Calculated properties

B2 ScAg (space group Pm-3m) by PET-MAD-S 1.6 (machine-learned potential) → formation energy -0.27 eV/atom [experiment: formation enthalpy -52.5 kJ/mol]
CeLaFe2Ge2 (space group P4mm) by PET-OMat-S (machine-learned potential) → formation energy -0.50 eV/atom
TiSnS3Se (space group P3m1) by PW91 (remark: doubtful: it includes the strain energy of another functional's geometry) → formation energy -0.69 eV/atom
CdPt7 (space group Fm-3m) by DFT-PBEsol → formation energy -0.11 eV/atom
HfZr2CN2 (space group P3m1) by optB88-vdW → formation energy -1.74 eV/atom
MoPtSi (space group F-43m) by DFT (LDA) → formation energy 0.05 eV/atom
Hf2ZrMoSi4 (space group Pmmm) by DFT-PBE → formation energy -0.35 eV/atom
ordered Hf0.5Ti0.5Ge (space group Pmmn) by DFT-PBE → formation energy -0.46 eV/atom
Na4Cu2CrO6 (space group Cm) by PBE+U → formation energy -1.50 eV/atom
Co2Cu2Si (space group Ccc2) by DFT-PBE → formation energy 0.04 eV/atom
Sn4ZrGe3 (space group P3m1) by rSCAN (remark: doubtful: it includes the strain energy of another functional's geometry) → formation energy 0.19 eV/atom
ordered ZnS0.4Se0.4Te0.2 (space group I-4m2) by PET-MAD-S 1.6 (machine-learned potential) → formation energy -0.85 eV/atom
WNb2SnS8 (space group C2/m) by DFT-PBEsol (remark: doubtful: it includes the strain energy of another functional's geometry) → formation energy -0.78 eV/atom
EuPdGe2 (space group Immm) by PBE+U → formation energy -0.63 eV/atom
Rb4PCl (space group P-6m2) by PET-MAD-S 1.6 (machine-learned potential) → formation energy -0.87 eV/atom
Si4C3Ge (space group P-43m) by DFT (LDA) → formation energy 0.19 eV/atom
ZrTiCoSi2 (space group I-4m2) by DFT-PBE → formation energy -0.61 eV/atom
Ta4WZrC6 (space group P3m1) by r2SCAN+rVV10 (remark: doubtful: it includes the strain energy of another functional's geometry) → formation energy -0.64 eV/atom
MgAgZnSn (space group F-43m) by optB88-vdW (remark: doubtful: it includes the strain energy of another functional's geometry) → formation energy 0.02 eV/atom
HfTaCN (space group R3m) by DFT-r2SCAN (remark: doubtful: it includes the strain energy of another functional's geometry) → formation energy -1.30 eV/atom
In3PNSb (space group Imm2) by MACE-MPA-0 (machine-learned potential) → formation energy 0.06 eV/atom
TiZr2S4Se2, atomically thin sheet by DFT-PBE → formation energy -1.39 eV/atom
ordered In1.5Ga1.5N2Sb (space group P3m1) by DFT-PBEsol → formation energy -0.03 eV/atom
germanium dioxide (GeO2) (space group P6322) by SevenNet-0 (machine-learned potential) → formation energy -1.63 eV/atom [experiment: GeO2 (phase not stated): formation enthalpy -536.8 kJ/mol (298 K)]